compound, space group, case, lab value, functional, remark, result
WTe2, Pmn21, -, -, rVV10, -, net magnetic moment 0.0 μB/atom
paratellurite (tellurium(IV) oxide), -, -, "a = 4.79 Å (α (paratellurite), single crystal)", PBE, -, lattice constant a 4.997 Å; lattice constant c 7.654 Å
Rb2Zn3Se4O12, "P2_1/c, no. 14", -, -, rev-vdW-DF2, -, formation energy -1.3 eV/atom
Mn2BiO5, "Pbam, no. 55", -, -, r2SCAN+D3, -, spin moment of Mn 3.17 μB
SiP2O7, Pa-3, -, a = 7.475 Å (cubic), revTPSS, -, lattice constant a 7.710 Å
orthorhombic perovskite lanthanum gallium oxide, -, -, -, HSEsol, -, electronic permittivity 4.38
orthorhombic chromium monoarsenide, -, -, -, LAK, -, formation energy -0.3 eV/atom
lead(II) chromate (PbCrO4), "P2_1/c, no. 14", -, volume = 14.67 Å³/atom (diffraction), PBEsol, -, volume 14 Å³/atom
cubic Hf3N4, I-43d, -, "bulk modulus = 227 GPa (powder, compression measurements)", AM05, -, bulk modulus 260 GPa
SnGeS3, "P2_1/c, no. 14", -, band gap = 2.23 eV, AM05, -, calculated band gap 1.6 eV
altaite (lead monotelluride), -, on the r2SCAN+rVV10 structure, "bulk modulus = 39.76 GPa (NaCl-type, 298 K, adiabatic)", "AFQMC, under hydrostatic pressure", "in a supercell of 8 atoms, carried to the infinite crystal by the RPA", bulk modulus 46 GPa
iron dibromide (FeBr2), "P-3m1, no. 164", -, "volume = 25.63 Å³/atom (293 K, diffraction)", rev-vdW-DF2, -, volume 24 Å³/atom
zinc tungsten oxide (ZnWO4), "P2/c, no. 13", -, static permittivity = 15 (microwave permittivity), PBE, -, static dielectric constant 21
chalcopyrite copper gallium ditelluride, -, -, band gap = 1.23 eV (chalcopyrite), HSE06, -, calculated least direct gap 1.33 eV
Ag2MoO4, Fd-3m, -, "optical gap = 3.38 eV (the highest of five samples, the lowest being 3.30 eV, at an unstated temperature, by diffuse reflectance, on a powder)", PBE, -, calculated band gap 1.9 eV
Cu4KAsS4, "P2_1, no. 4", -, "volume = 19.65 Å³/atom (293 K, diffraction)", BLYP, it relaxed far from the starting structure, volume 23 Å³/atom